DFT results

DFT (LDA) run on Sc4ZrN5 (Immm), H interstitial finished: H–host binding energy for a single guest atom = -1.03 eV, volume change on inserting one H atom = 2.6 Å³, net cell magnetic moment change ΔM for one added H atom = 0.00 μ_B
DFT (r2SCAN) run on Sc2Zr2N3 (C2/m), (31-1) surface finished: ΔE_ads of undissociated H2O at the r²SCAN level = -0.75 eV
r2SCAN+rVV10 run on SrCaMgSi2O7 (P2_1) finished: formation energy from the elements = -3.28 eV atom⁻¹
r2SCAN+rVV10 run on Ba2LaInSe5 (Cmc21), neutral Se vacancy finished: vacancy-induced Δμ_tot = 0.00 μ_B
r2SCAN+U run on Li3Ni4SbO8 (C2/m) finished: formation energy from the elements = -1.65 eV atom⁻¹
the study of adsorption in HSE06+D4 (starting from r2SCAN+rVV10's structures) run on chalcopyrite cadmium tin phosphide(110) slab finished: O* adsorption energy ΔE_ads (hybrid DFT, HSE06+D4) = 0.74 eV, S* adsorption energy ΔE_ads (hybrid DFT, HSE06+D4) = -0.12 eV, ΔE_O* − ΔE_S* at the HSE06-D4 level = 0.861 eV
r2SCAN+rVV10 run on Tb4Se3 (R-3m) finished: bulk modulus K = 75 GPa
DFT (r2SCAN) run on Ta2Ni3Ge(10-12) slab (P6_3/mmc) finished: WF = 4.04 eV
DFT (r2SCAN) run on LiCu2PS4 (I-42m) (remark: no self-trapped carrier was found) finished: hole self-trapping energy = 0.00 eV
DFT (r2SCAN) run on Li3BaMnN3 (R-3) finished: magnetization M = 0.00 μB/atom
r2SCAN+rVV10 run on Sr3Cu4Ge4 (Immm), (017) surface finished: WF = 3.50 eV
r2SCAN+U run on V2O3 (vanadium(III) oxide) (Ibca), (111) slab finished: NH3 adsorption energy (ΔE_ads) at a cationic metal or metalloid center = -1.12 eV
DFT (r2SCAN) run on calcite (calcium carbonate), (10-17) slab (remark: perhaps lowered by a distortion) finished: surface energy σ = 0.60 J/m² [experiment: CaCO3 (R-3c): surface energy = 0.23 J/m² (single crystal, 298 K)]
G0W0 from r2SCAN run on Mg2ZnTe3 (Cc) finished: calculated G₀W₀ quasiparticle band gap = 3.53 eV
r2SCAN+rVV10 run on ordered Mg0.25Zn0.75S (P-43m) finished: density = 3.60 g/cc, energy above the convex hull of competing phases = 26 meV/atom, E_coh = 3.51 eV atom⁻¹
r2SCAN+rVV10 run on K2TeSe3 (P21/c) finished: cell volume per atom = 34.5 Å3/atom
DFT (r2SCAN) run on SmYCo4 (F-43m) finished: density = 8.41 g/cc, energy above the convex hull of competing phases = 74 meV/atom, density of states at the Fermi energy = 1.04 per eV per atom
hybrid DFT (HSE06) run on Cu2ZnSiSeS3 (P1) finished: calculated minimum direct energy gap = 2.73 eV, calculated energy gap including spin-orbit interaction = 2.72 eV
r2SCAN+rVV10 run on GaMo3Te3 (P6_3/m) finished: density = 7.30 g/cc, E_coh = 4.29 eV atom⁻¹
hybrid DFT (HSE06) run on CaAgSeF (P4/nmm) finished: calculated E_gap = 2.11 eV
hybrid DFT (HSE06) run on Zr3GeO8 (I-42m) finished: calculated minimum direct energy gap = 5.92 eV
DFT (r2SCAN) run on HfSnO4 (P2/c) finished: cell volume per atom = 12.1 Å3/atom
DFT (r2SCAN) run on Cu2GeS3 (copper germanium sulfide) (Imm2) finished: formation energy from the elements = -0.41 eV atom⁻¹ [experiment: Cu2GeS3 (Cc): formation enthalpy = -213.7 kJ/mol (298 K, EMF with Cu4RbCl3I2 solid electrolyte)]
DFT (r2SCAN) run on Ba4GaO (P2_1/m) (remark: the magnetic order is undecided) finished: maximum local magnetic moment = 0.16 μ_B, spontaneous magnetization = 0.00 T, abs(P(EF)) = 0.00 %, energy by which FM order is favored over the best competing order = -3 meV per magnetic atom
DFT (r2SCAN) run on ScGe2 (scandium digermanide) (Cmcm), (111) slab finished: surface energy σ = 0.95 J/m²
HSE06, as a correction to r2SCAN+rVV10 run on ordered Cd0.25Zn0.75Te(110) slab (I-42m) finished: ionization energy (HSE06) = 5.63 eV, electron affinity χ of the lowest-energy surface calculated with HSE06 = 3.45 eV
DFT (r2SCAN) run on Y2NiIn2Sn4(130) slab (Cmmm), treated as non-magnetic finished: WF = 4.22 eV
DFT (r2SCAN) run on CaLaCu4 (Imm2) finished: calculated E_gap = 0.00 eV
the study of adsorption in the RPA (on RPBE's orbitals and structures) run on Tb4Ir7Ge6(110) slab (Im-3m) finished: E_top − E_other for CO (RPA, most favorable other site) = 0.19 eV
DFT (r2SCAN) run on In3AsS2 (Immm) finished: formation energy from the elements = -0.49 eV atom⁻¹
DD-RSH-CAM, as a correction to r2SCAN run on ordered Mg0.5Zn0.5S(010) slab (Pna2_1) finished: DD-RSH-CAM ionization potential of the most stable surface = 7.58 eV, E_vac − E_CBM (DD-RSH-CAM) = 2.73 eV
r2SCAN+rVV10 run on K2Te3 (potassium tritelluride) (Pnma) finished: cell volume per atom = 36.8 Å3/atom [experiment: volume = 37.70 Å³/atom (diffraction)]